Computed values

Q: What does DFT (PBE) give for GeSiO<sub>4</sub> (P2<sub>1</sub>)?
A: The cell parameter a is 5.079 Å, the b-axis lattice constant is 5.116 Å, the cell parameter along the c axis is 7.144 Å, the calculated density is 2.947 g/cm^3, the mean nearest-neighbor separation is 1.673 Å and the interaxial angle β in the conventional cell is 90.28 deg.

Task: estimate the DFT (PBE) result for RuAs<sub>4</sub> (P2<sub>1</sub>/c) (+1% biaxial strain in the (100) plane).
Answer: cell parameter a 5.041 Å, b-axis lattice constant 5.143 Å, cell parameter along the c axis 7.646 Å, calculated density 6.814 g/cm^3, mean nearest-neighbor separation 2.466 Å and shortest As–neighbor distance in the first coordination shell 2.453 Å

Q: What does DFT (r2SCAN) give for Na<sub>2</sub>CoSnO<sub>4</sub> (C2/m) (+2% biaxial strain in the (001) plane)?
A: The cell parameter a is 11.03 Å, the b-axis lattice constant is 3.175 Å, the cell parameter along the c axis is 5.402 Å, the calculated density is 5.133 g/cm^3, the mean nearest-neighbor separation is 2.160 Å and the shortest Co–neighbor distance in the first coordination shell is 2.147 Å.

Q: What does DFT (PBEsol) give for SnSiO<sub>4</sub> (Cmmm) (-3% biaxial strain in the (001) plane)?
A: The cell parameter a is 6.087 Å, the b-axis lattice constant is 6.244 Å, the cell parameter along the c axis is 3.023 Å, the calculated density is 6.093 g/cm^3, the mean nearest-neighbor separation is 1.816 Å and the shortest Si–neighbor distance in the first coordination shell is 1.710 Å.

Q: What does PBE+U give for Mn<sub>9</sub>Ni<sub>3</sub>O<sub>16</sub> (C2)?
A: The cell parameter a is 8.358 Å, the b-axis lattice constant is 8.014 Å, the cell parameter along the c axis is 9.498 Å and the interaxial angle β in the conventional cell is 90.30 deg.

Q: What does DFT (PBE) give for zinc-blende InSb (F-43m)?
A: The cell parameter a is 6.636 Å, the calculated density is 5.377 g/cm^3 and the mean nearest-neighbor separation is 2.873 Å.
In the lab, InSb (F-43m) shows a = 6.478 Å (300 K) and a density of 5.78 g/cm³ (cubic).

Q: What does DFT (PBE) give for MgYAuPb (F-43m)?
A: The cell parameter a is 7.229 Å, the calculated density is 9.095 g/cm^3, the mean nearest-neighbor separation is 3.130 Å, the shortest Y–neighbor distance in the first coordination shell is 3.130 Å and the distance from Y to its farthest first-shell neighbor is 3.130 Å.

Task: estimate the PBE+D3(BJ) result for NbMoSe3S (P3m1) (-3% biaxial strain in the (0001) plane).
Answer: cell parameter a 3.223 Å, cell parameter along the c axis 12.57 Å, calculated density 6.724 g/cm^3, mean nearest-neighbor separation 2.499 Å, shortest S–neighbor distance in the first coordination shell 2.435 Å and distance from S to its farthest first-shell neighbor 2.435 Å

Q: What does DFT (PBE) give for FeCoNi (P2/m) (+0.8% uniaxial strain along [001])?
A: The cell parameter a is 4.352 Å, the b-axis lattice constant is 2.499 Å, the cell parameter along the c axis is 6.191 Å, the calculated density is 8.559 g/cm^3, the mean nearest-neighbor separation is 2.494 Å and the shortest Fe–neighbor distance in the first coordination shell is 2.489 Å.

Task: estimate the DFT (PBE) result for α-CsPbI3 (Pm-3m) (at 4 GPa).
Answer: cell parameter a 6.035 Å, calculated density 5.446 g/cm^3, mean nearest-neighbor separation 3.267 Å, shortest I–neighbor distance in the first coordination shell 3.017 Å, distance from I to its farthest first-shell neighbor 3.017 Å and (V − V<sub>0</sub>)/V<sub>0</sub> -16.10 %
In the lab, CsPbI3 (cubic perovskite, Pm-3m) at ambient pressure shows a = 6.289 Å.

Q: What does DFT (PBEsol) give for Mg2ZnO3 (Immm) (-2.4% biaxial strain in the (010) plane)?
A: The cell parameter a is 2.925 Å, the b-axis lattice constant is 4.316 Å, the cell parameter along the c axis is 8.754 Å, the calculated density is 4.869 g/cm^3, the mean nearest-neighbor separation is 2.058 Å and the shortest Zn–neighbor distance in the first coordination shell is 2.090 Å.

Q: What does DFT (PBEsol) give for Al<sub>2</sub>TiO<sub>5</sub> (Cmc2<sub>1</sub>) (+3% uniaxial strain along [010])?
A: The cell parameter a is 3.589 Å, the b-axis lattice constant is 9.734 Å, the cell parameter along the c axis is 9.510 Å, the calculated density is 3.635 g/cm^3, the mean nearest-neighbor separation is 1.865 Å and the shortest Ti–neighbor distance in the first coordination shell is 1.840 Å.
Measurements on unstrained Al2TiO5 (Cmcm) find a density of 3.7 g/cm³.

Q: What does DFT (PBEsol) give for Li2O (Fm-3m) (-1.6% biaxial strain in the (111) plane)?
A: The cell parameter a is 4.551 Å, the calculated density is 2.107 g/cm^3, the mean nearest-neighbor separation is 1.960 Å, the shortest O–neighbor distance in the first coordination shell is 1.960 Å, the distance from O to its farthest first-shell neighbor is 2.001 Å and the lattice strain Δd/d<sub>0</sub> of the (111) planes is 0.892 %.
Experiment gives unstrained Li2O (Fm-3m) a density of 2010 kg/m³ (298 K, theoretical density). Experiment gives unstrained Li2O (cF12, Fm-3m) a = 4.63 Å.

Task: estimate the DFT (PBE) result for MgLi<sub>2</sub>Sn (Fm-3m).
Answer: cell parameter a 6.687 Å, calculated density 3.485 g/cm^3 and mean nearest-neighbor separation 2.896 Å
As measured, MgLi2Sn (Fm-3m) has a = 6.764 Å.

Task: estimate the DFT (r2SCAN) result for TaNb2WO8 (P-1) (-1% uniaxial strain along [010]).
Answer: cell parameter a 4.966 Å, b-axis lattice constant 5.598 Å, cell parameter along the c axis 5.701 Å, calculated density 8.154 g/cm^3, mean nearest-neighbor separation 1.994 Å and shortest O–neighbor distance in the first coordination shell 1.961 Å

Task: estimate the PBE+D3(BJ) result for Bi<sub>2</sub>TeSe (P3m1) (+2.25% biaxial strain in the (0001) plane).
Answer: cell parameter a 4.416 Å, cell parameter along the c axis 22.54 Å, calculated density 8.175 g/cm^3, mean nearest-neighbor separation 3.035 Å, shortest Bi–neighbor distance in the first coordination shell 2.926 Å and distance from Bi to its farthest first-shell neighbor 3.402 Å

Q: What does DFT (r2SCAN) give for Ru2IrNiSi8 (P2/m) (-1% biaxial strain in the (001) plane)?
A: The cell parameter a is 6.752 Å, the b-axis lattice constant is 3.873 Å, the cell parameter along the c axis is 7.014 Å, the calculated density is 6.494 g/cm^3, the mean nearest-neighbor separation is 2.372 Å and the shortest Si–neighbor distance in the first coordination shell is 2.327 Å.

Q: What does DFT (PBEsol) give for Mn<sub>2</sub>OSe (P-4m2)?
A: The cell parameter a is 3.647 Å, the cell parameter along the c axis is 4.711 Å, the calculated density is 5.428 g/cm^3 and the mean nearest-neighbor separation is 2.079 Å.

Q: What does DFT (PBEsol) give for SrFe<sub>2</sub>P<sub>4</sub>O<sub>14</sub> (P-1) (-3% biaxial strain in the (001) plane) (remark: not the ground state)?
A: The cell parameter a is 4.673 Å, the b-axis lattice constant is 6.932 Å, the cell parameter along the c axis is 8.068 Å, the calculated density is 3.642 g/cm^3, the mean nearest-neighbor separation is 1.610 Å and the shortest Fe–neighbor distance in the first coordination shell is 1.929 Å.
As measured, SrFe2P4O14 (P-1) has a = 4.795, b = 7.108, c = 7.83 Å (diffraction, on the paper's own axes).

Task: estimate the DFT (PBE) result for C15b ZrNi<sub>5</sub> (-1.2% biaxial strain in the (111) plane).
Answer: cell parameter a 6.672 Å, calculated density 8.606 g/cm^3, mean nearest-neighbor separation 2.471 Å, shortest Ni–neighbor distance in the first coordination shell 2.325 Å, distance from Ni to its farthest first-shell neighbor 2.925 Å and lattice strain Δd/d<sub>0</sub> of the (111) planes 0.963 %
As measured, unstrained ZrNi5 (AuBe5 type, F-43m) has a = 6.707 Å (powder).

Q: What does DFT (r2SCAN) give for CuInSiO<sub>4</sub> (I2<sub>1</sub>2<sub>1</sub>2<sub>1</sub>) (at 3 GPa)?
A: The cell parameter a is 5.979 Å, the b-axis lattice constant is 6.971 Å, the cell parameter along the c axis is 7.724 Å, the calculated density is 5.580 g/cm^3, the mean nearest-neighbor separation is 1.752 Å and the shortest Si–neighbor distance in the first coordination shell is 1.631 Å.

Task: estimate the DFT (PBEsol) result for Co<sub>6</sub>TiSiGe<sub>5</sub> (P6mm).
Answer: cell parameter a 4.924 Å, cell parameter along the c axis 7.618 Å, calculated density 8.230 g/cm^3, mean nearest-neighbor separation 2.407 Å, shortest Co–neighbor distance in the first coordination shell 2.370 Å and distance from Co to its farthest first-shell neighbor 2.558 Å

Q: What does DFT (r2SCAN) give for PbMgSSe (Pmm2)?
A: The cell parameter a is 4.227 Å, the b-axis lattice constant is 4.477 Å, the cell parameter along the c axis is 6.429 Å, the calculated density is 4.675 g/cm^3 and the mean nearest-neighbor separation is 2.602 Å.

Task: estimate the DFT (r2SCAN) result for Sn<sub>2</sub>Si<sub>4</sub>CGe<sub>5</sub> (Cm) (at 4 GPa).
Answer: cell parameter a 20.24 Å, b-axis lattice constant 3.816 Å, cell parameter along the c axis 6.745 Å, calculated density 4.900 g/cm^3, mean nearest-neighbor separation 2.281 Å and shortest Sn–neighbor distance in the first coordination shell 2.220 Å